DFT results

TiNbO4 in P-421m was studied in MACE-MPA-0 (machine-learned potential), where its volume per atom equals 11.5 Å3/atom.

Experimentally, CoS2 (Pa-3) has a volume of 14.16 Å³/atom (295 K, diffraction). Within PET-OMat-S (machine-learned potential), CoS2 in Pa-3 is found to have a volume per atom of 14.0 Å3/atom.

Within PET-OMat-S (machine-learned potential), Ni3Sn2Sb2 in C2/m, no. 12 is found to have a volume per atom of 18.4 Å3/atom.

As measured, Na2LiGaAs2 (Cmce) has a volume of 20.82 Å³/atom (diffraction). Na2LiGaAs2 in Cmce, no. 64 was studied in MACE-MPA-0+D3(BJ) (machine-learned potential), where its volume per atom equals 20.0 Å3/atom.

Within SevenNet-0 (machine-learned potential), YLuSc2O6 in R3, no. 146 is found to have a volume per atom of 13.6 Å3/atom.

Measurements on KAg3Se2 (C2/m) find a volume of 23.98 Å³/atom (diffraction). KAg3Se2 in C2/m, no. 12 was studied in SevenNet-l3i5 (machine-learned potential), where its volume per atom equals 25.0 Å3/atom.

Within DFT-PBEsol, Pt3CoSi4 in P21/m, no. 11 is found to have a volume per atom of 14.0 Å3/atom.

As measured, Sb2Se3 (Pnma) has a volume of 26.92 Å³/atom (diffraction). Within SevenNet-l3i5+D3(BJ) (machine-learned potential), rhombohedral diantimony triselenide is found to have a volume per atom of 25.9 Å3/atom.

RuRh2Al3 in P-3m1, no. 164 was studied in DFT-PBE, where its volume per atom equals 13.5 Å3/atom.

As measured, AuAl2 (Fm-3m) has a volume of 18.00 Å³/atom (diffraction). Within SevenNet-l3i5 (machine-learned potential), purple plague (gold dialuminide) in Fm-3m, no. 225 is found to have a volume per atom of 18.6 Å3/atom.

SnC3Si12 in I-4m2 was studied in PET-OMAD-S (machine-learned potential), where its volume per atom equals 16.6 Å3/atom.

Within PET-OMat-S (machine-learned potential), CrVO3 in R3c, no. 161 (remark: not the ground state) is found to have a volume per atom of 10.5 Å3/atom.

Mo3WSi8 in Immm, no. 71 was studied in CHGNet 0.3.0 (machine-learned potential), where its volume per atom equals 13.6 Å3/atom.

Within PET-OMat-S (machine-learned potential), Cu4MnCdSn2S8 in Amm2, no. 38 is found to have a volume per atom of 21.1 Å3/atom.

Within Stillinger-Weber (force field), Cd3HgZn4Se8 in R3m, no. 160 is found to have a volume per atom of 25.1 Å3/atom.

Within DFT-PBEsol, Cd3HgTeS3 in Cm is found to have a volume per atom of 27.1 Å3/atom.